{"formula": "tetradymite-type Bi2Se2Te", "case": "+1.6% uniaxial strain along [11-20]", "xc": "rVV10", "calculated lowest direct bandgap [eV]": 0.426, "expt.": "unstrained Bi2Se2Te (alloy, R-3m): band gap 0.25 eV (ARPES at 10-80 K)"}
{"formula": "InGaAlP3", "sg": "Imm2", "case": "-1.5% biaxial strain in the (001) plane", "xc": "PBE", "calculated lowest direct bandgap [eV]": 1.423}
{"formula": "VSbO5", "sg": "Amm2", "case": "+2.25% shear strain between [001] and [010]", "xc": "LDA", "remark": "doubtful", "calculated lowest direct bandgap [eV]": 1.248}
{"formula": "SrPbAsI", "sg": "Pmm2", "case": "at 2 GPa", "xc": "PBE", "calculated lowest direct bandgap [eV]": 1.124}
{"formula": "ZB indium(III) arsenide", "xc": "B3PW91", "calculated lowest direct bandgap [eV]": 0.302, "expt.": "band gap 0.36 eV"}
{"formula": "ordered Hf0.25Ti0.75O2", "sg": "Fmm2", "case": "at 3 GPa", "xc": "PBEsol", "calculated lowest direct bandgap [eV]": 3.763}
{"formula": "YPb2TaO6", "sg": "P4/mmm", "case": "at 12 GPa", "xc": "LDA", "calculated lowest direct bandgap [eV]": 1.155}
{"formula": "Ge2Y2Te5", "sg": "P-3m1", "xc": "PBE0@PBE", "calculated lowest direct bandgap [eV]": 1.921}
{"formula": "pyrite-type stannic oxide", "xc": "PBE", "calculated lowest direct bandgap [eV]": 0.760, "expt.": "SnO2 (P42/mnm): band gap 3.6 eV (300 K, optical)"}
{"formula": "ordered CsCl0.5Br0.5", "sg": "P4/mmm", "xc": "HSE06@PBE", "calculated lowest direct bandgap [eV]": 5.567}
{"formula": "HfSnTe4", "sg": "I-4", "case": "+1.2% biaxial strain in the (001) plane", "xc": "PBE0@PBE", "calculated lowest direct bandgap [eV]": 1.925}
{"formula": "BaTiV2O8", "sg": "I-4m2", "xc": "LDA+U", "calculated lowest direct bandgap [eV]": 1.792}